1. Rb3Rh2I9 [P63/m]: vdW-DF-cx atomic volume 37 Å³/atom
2. Ta2C [P63mc]: DFT-r2SCAN atomic volume 14 Å³/atom; vs expt.: Ta2C (P-3m1): volume 13.77 Å³/atom (293 K, diffraction)